formula, symmetry, system, experimental value, theory, result
Au₂Ga₂SSe₃, P3m1, -, -, PBE+D3(BJ), density of states within about 0.2 eV of the Fermi energy 0.410 states/eV per atom
Ti₃Ni₃Ge₂Si, P6̄, -, -, PBE, density of states within about 0.2 eV of the Fermi energy 0.640 states/eV per atom
Cd₂PtZn, P4/mmm, -1.2% biaxial strain in the (001) plane, -, PBEsol, "density of states within about 0.2 eV of the Fermi energy 0.343 states/eV per atom; Fermi velocity averaged over the Fermi surface 9.666 10⁵ m/s; average in-plane normal stress (+ tensile, − compressive) -1.449 GPa"
AgFeO₂, R3̄m, -, -, WC, density of states within about 0.2 eV of the Fermi energy 0.838 states/eV per atom; Fermi velocity averaged over the Fermi surface 1.198 10⁵ m/s; spin polarization near the Fermi level -90.59 %; maximum spin magnetic moment on a single atom 1.004 μ_B
TiCo, P-6m2, -, -, revTPSS, density of states within about 0.2 eV of the Fermi energy 1.366 states/eV per atom; Fermi velocity averaged over the Fermi surface 2.229 10⁵ m/s
WTaC₂, P4/mmm, -, -, PBE, density of states within about 0.2 eV of the Fermi energy 0.409 states/eV per atom; Fermi velocity averaged over the Fermi surface 8.151 10⁵ m/s; Voigt–Reuss–Hill shear modulus 203.6 GPa; Hill Young's modulus EH 510.4 GPa; C11 605.2 GPa; C12 322.7 GPa
MgLuIn₃Tl₃, P4̄m2, +1% biaxial strain in the (001) plane, -, PBEsol, "density of states within about 0.2 eV of the Fermi energy 0.538 states/eV per atom; E_strain 0.413 meV atom⁻¹; average in-plane normal stress (+ tensile, − compressive) 0.265 GPa"
Na, I4/mmm, -, "Na (bcc, Im-3m): shear modulus 2.53 GPa (298 K), Young's modulus 6.8 GPa", PBEsol, density of states within about 0.2 eV of the Fermi energy 0.457 states/eV per atom; Fermi velocity averaged over the Fermi surface 10.71 10⁵ m/s; Voigt–Reuss–Hill shear modulus 2.80 GPa; Hill Young's modulus EH 7.50 GPa; C11 8.73 GPa; C12 7.56 GPa
Li₂NbBiSe₆, R3̄, -, -, r²SCAN, density of states within about 0.2 eV of the Fermi energy 0.621 states/eV per atom
LaCrGe₃, P6₃/mmc, +1.5% biaxial strain in the (10-10) plane, "unstrained LaCrGe3 (hexagonal perovskite, P63/mmc): ordered moment 1.4 μB (for Cr, 5 K, neutron powder diffraction)", LDA, density of states within about 0.2 eV of the Fermi energy 0.392 states/eV per atom; spin polarization near the Fermi level -50.75 %; maximum spin magnetic moment on a single atom 1.348 μ_B
PdPt₃SiGe₃, Pm, -, -, LDA, density of states within about 0.2 eV of the Fermi energy 0.272 states/eV per atom
NbCoSi, P6̄2m, +1.12% shear strain between [0001] and [1-100], -, LDA, density of states within about 0.2 eV of the Fermi energy 0.841 states/eV per atom; E_strain 0.787 meV atom⁻¹; τ 1.755 GPa
tetragonal WSi2, I4/mmm, "-3.6% biaxial strain in the (001) plane, other dimensions held", -, PBEsol, "density of states within about 0.2 eV of the Fermi energy 0.092 states/eV per atom; E_strain 68.12 meV atom⁻¹; average in-plane normal stress (+ tensile, − compressive) -24.50 GPa"
TaWCr₂P₄, Amm2, at 9 GPa, -, r²SCAN, density of states within about 0.2 eV of the Fermi energy 0.368 states/eV per atom
Mo, -, -, "plasma energy 5.78 eV (from infrared Drude fit, optical); Mo (Im-3m): product of resistivity and mean free path 7.7 10⁻¹⁶ Ω m² (film, 295 K, by Fuchs' model, Fuchs-Sondheimer fit of resistivity against thickness)", LAK, density of states within about 0.2 eV of the Fermi energy 0.535 states/eV per atom; Fermi velocity averaged over the Fermi surface 8.103 10⁵ m/s; free-carrier plasma energy averaged over all directions 8.082 eV; ρ0λ averaged over transport directions 6.896 10⁻¹⁶ Ω m²
NaPd₃, I4/mmm, +1% biaxial strain in the (001) plane, -, LDA, density of states within about 0.2 eV of the Fermi energy 1.206 states/eV per atom; Fermi velocity averaged over the Fermi surface 1.995 10⁵ m/s